{"formula": "CeNi2Al3", "sg": "P6/mmm", "xc": "vdW-DF-cx", "spin moment of cerium [μ_B]": 0.00}
{"formula": "cerium monosilicide (CeSi)", "sg": "Pnma", "xc": "optB86b-vdW", "spin moment of cerium [μ_B]": 0.65}
{"formula": "CeRhIn5", "sg": "P4/mmm", "xc": "r²SCAN+D3", "spin moment of cerium [μ_B]": 0.95, "experiment": "ordered moment 0.59 μB (tetragonal HoCoGa5-type, single crystal, for Ce, neutron diffraction refinement)"}
{"formula": "filled skutterudite CeRu4P12", "xc": "rVV10", "spin moment of cerium [μ_B]": 0.00}
{"formula": "CePO4", "sg": "P21/c", "xc": "revTPSS", "spin moment of cerium [μ_B]": 0.94}
{"formula": "cerium hexaboride (CeB6)", "sg": "Pm-3m", "xc": "revPBE", "spin moment of cerium [μ_B]": 0.77, "experiment": "ordered moment 0.7 μB (CaB6 type, for Ce, 1.3 K)"}
{"formula": "C15 cerium dialuminide", "xc": "r²SCAN+rVV10", "spin moment of cerium [μ_B]": 0.92, "experiment": "ordered moment 0.89 μB (for Ce, maximum value in modulated-moment structure)"}
{"formula": "CeNiC2", "sg": "Amm2", "xc": "HSEsol", "spin moment of cerium [μ_B]": 0.99, "experiment": "ordered moment 0.25 μB (orthorhombic CeNiC2 type, for Ce, neutron diffraction)"}
{"formula": "C15 Laves phase CeIr2", "xc": "vdW-DF3-opt2", "spin moment of cerium [μ_B]": 0.00}
{"formula": "CeIn3", "sg": "Pm-3m", "xc": "PBE+D3", "spin moment of cerium [μ_B]": 0.72, "experiment": "ordered moment 0.5 μB (cubic AuCu3 type, for Ce, neutron diffraction)"}
{"formula": "CePt", "sg": "Cmcm", "xc": "BLYP", "spin moment of cerium [μ_B]": 0.70}